## Al1 Ga7 N8 (space group Cm), under uniaxial strain of -1.5% in the [010] direction
PBE results
electron effective mass m*: 0.18 mₑ

## Al1 Co1 Ni1 Pt1 (space group Pmmm)
PBEsol results
near-Fermi-level density of states (DOS, window half-width ≈ 0.2 eV): 1.028 states/eV per atom
mean magnitude of the group velocity on the Fermi surface: 2.338 10⁵ m/s
degree of spin polarisation around E_F: -59.93 %
maximum local spin moment: 1.238 μ_B

## Cu1 In1 Ni1 (space group P3m1)
PBEsol results
average volume per atom: 13.9 Å³/atom

## C2 Co1 N2 S2, 2D slab, uniaxially strained in-plane by +3%, normal to a shortest lattice vector
PBEsol results
net spin moment: 0.14 Bohr magnetons per atom

## Ge1 Se1, 2D slab, +2.25% uniaxial strain along the shortest lattice vector
PBEsol results
lowest ω_opt(Γ) (< 0 if imaginary): 22.25 1/cm

## Nb2CSi (space group R-3m)
PBE results
ρ_calc: 6.576 g/cm^3
mean nearest-neighbour (NN) spacing: 2.331 angstrom
lattice constant a: 3.178 angstrom
c: 19.57 angstrom
mean distance d_avg of the 3 nearest atoms from the Nb site: 2.184 angstrom

## As1 Bi3 Se6, 2D slab, +4.8% uniaxial strain along the shortest lattice vector
PBE0@PBE results
computed band gap: 1.58 eV

## C1 Si1 Sn2 (space group P-4m2)
PET-MAD-S 1.6 (machine-learned potential) results
lowest ω_opt(Γ) (< 0 if imaginary): 96.25 1/cm

## Al2 S1 Se1 (space group P-6m2)
LDA results
directional harmonic mean hole mass ⟨1/m_h*⟩⁻¹: 0.474 mₑ

## C1 N3 Nb4 (space group Amm2), ordered P-6m2 structure
LDA results
average volume per atom: 10.6 Å³/atom

## ZnO (space group P42/mnm)
PBE+D3(BJ) results
average volume per atom: 12.6 Å³/atom
experiment: ZnO (P63mc): volume 11.90 Å³/atom (293 K, diffraction)

## Co1 Ge2 Pd3 Si2 (space group P4mm)
PET-OMat-S (machine-learned potential) results
second-order elastic constant C44: 65.30 GPa
Poisson's ratio from the Hill-averaged bulk and shear moduli: 0.340
polycrystalline longitudinal sound velocity: 5.095 km s⁻¹
aggregate shear-wave velocity V_S: 2.508 km s⁻¹
θ_D^el: 344.1 K

## wurtzite GaAs (space group P63mc)
optB88-vdW results
average volume per atom: 24.2 Å³/atom
experiment: GaAs (F-43m): volume 22.59 Å³/atom (diffraction)

## bct Si (space group I4/mmm)
PW91 results
θ_D^el: 554.8 K
experiment: Si (diamond, Fd-3m): Debye temperature 647 K (0 K)

## Be3 Cd2 Se7 Zn2 (space group R3m)
MACE-MPA-0+D3(BJ) (machine-learned potential) results
second-order elastic constant C44: 19.91 GPa
Poisson's ratio from the Hill-averaged bulk and shear moduli: 0.328
polycrystalline longitudinal sound velocity: 4.379 km s⁻¹
aggregate shear-wave velocity V_S: 2.217 km s⁻¹
θ_D^el: 265.3 K

## high-pressure hexagonal Li2CO3
MACE-MPA-0 (machine-learned potential) results
average volume per atom: 8.5 Å³/atom
experiment: Li2CO3 (C2/c): volume 9.74 Å³/atom (diffraction)